r²SCAN run on MoSc2Zn (P4/mmm, #123) finished: computed band gap = 0.0 eV
GGA-PBEsol run on Ba3S2Se (P-3m1, #164) finished: computed band gap = 1.9 eV
QSGW run on AlB2GaInN5 (Cm, #8), -2.4% biaxial strain in the (001) plane finished: computed band gap = 3.9 eV
DD-PBE0 run on InAl3As2Sb2 (R3m) finished: computed band gap = 0.9 eV
HSE run on Ta2CrCo (Fm-3m) finished: computed band gap = 0.0 eV
HSE run on BiLaMg2O6 (R-3, #148) finished: computed band gap = 3.7 eV
HISS run on zinc-blende carborundum finished: computed band gap = 2.8 eV [experiment: band gap = 2.2 eV (β (cubic, diamond-type))]
HSE run on SbScSr (P4/nmm, #129) finished: computed band gap = 0.0 eV
vdW-DF3-opt2 run on niobium monoarsenide (I41md, #109), -1% biaxial strain in the (110) plane finished: computed band gap = 0.0 eV [experiment: unstrained NbAs (I41md): band gap = 0 eV (a metal, no gap)]
rev-vdW-DF2 run on C3Ca3Se (P-6m2, #187), -1.5% uniaxial strain along [0001] finished: computed band gap = 1.1 eV
r²SCAN run on CoRuScZr (P4mm, #99), +1.2% biaxial strain in the (100) plane finished: computed band gap = 0.0 eV
LDA run on SrIn2O4 (Fd-3m) finished: computed band gap = 1.8 eV [experiment: SrIn2O4 (orthorhombic, Pnma): band gap = 3.67 eV (powder, diffuse reflectance)]
r2SCAN+rVV10 run on K2FeGeTe4 (I-42m) (remark: doubtful: the gap is so narrow that the bands may be crossed or inverted) finished: computed band gap = 0.1 eV
CAM-B3LYP run on GaMgNbOs (F-43m, #216) finished: computed band gap = 3.3 eV
optB88-vdW run on CoFeGe4Mn2Y2 (C222, #21) finished: computed band gap = 0.0 eV
HSE run on LiNa2O4Ta (Cm, #8) finished: computed band gap = 4.4 eV